First-principles data

Task: estimate the DFT-PBEsol result for KScAg4O4 (space group I-4m2) (at 10 GPa).
Answer: volume 14 Å³/atom

Q: What does AM05 give for SiGe (space group P3m1)?
A: The volume is 22 Å³/atom.

Task: estimate the DFT-PBEsol result for VFeP (space group F$\bar{4}$3m).
Answer: volume 12 Å³/atom

Q: What does SevenNet-0 (machine-learned potential) give for SnTiO$_{4}$ (space group P$\bar{3}$m1)?
A: The volume is 27 Å³/atom.

Task: estimate the DFT-PBEsol result for In$_{3}$P$_{2}$Sb (space group P3m1) (-2% equibiaxial strain in (0001)).
Answer: volume 27 Å³/atom

Q: What does RPBE give for GaAs (uniaxial strain ε = +1% along [110])?
A: The volume is 25 Å³/atom.
Experimentally, unstrained GaAs (F-43m) has a volume of 22.59 Å³/atom (diffraction).

Task: estimate the DFT-PBEsol result for CdHg$_{2}$Te$_{3}$ (space group Imm2) (+1.2% equibiaxial strain in (001)).
Answer: volume 35 Å³/atom

Task: estimate the PET-OMat-S (machine-learned potential) result for K3NaCuCl6 (space group R-3m).
Answer: volume 30 Å³/atom

Q: What does rev-vdW-DF2 give for CrBC (space group R$\bar{3}$m)?
A: The volume is 8 Å³/atom.

Q: What does PET-MAD-S 1.6 (machine-learned potential) give for cubic BaTiO$_{3}$ (space group Pm$\bar{3}$m)?
A: The volume is 13 Å³/atom.
When it is measured, the volume is 12.87 Å³/atom (diffraction).

Task: estimate the PET-OMAD-S (machine-learned potential) result for Sb$_{4}$Se$_{3}$Te$_{3}$ (space group C2/m).
Answer: volume 29 Å³/atom

Task: estimate the revTPSS result for GeZrN$_{2}$ (space group P4/mmm).
Answer: volume 12 Å³/atom

Q: What does revPBE give for MgBe$_{2}$As$_{2}$ (space group P$\bar{3}$m1)?
A: The volume is 16 Å³/atom.

Q: What does DFT-PBEsol give for Ta$_{2}$O$_{5}$ (space group Pbam)?
A: The volume is 17 Å³/atom.
When Ta2O5 (Pmmm) is measured, the volume is 12.73 Å³/atom (diffraction).

Task: estimate the AM05 result for h-ScN (space group P63/mmc).
Answer: volume 13 Å³/atom
As measured, ScN (Fm-3m) has a volume of 10.94 Å³/atom (diffraction).

Task: estimate the DFT-PBEsol result for Ba2ZrPbO6 (space group I4/m).
Answer: volume 15 Å³/atom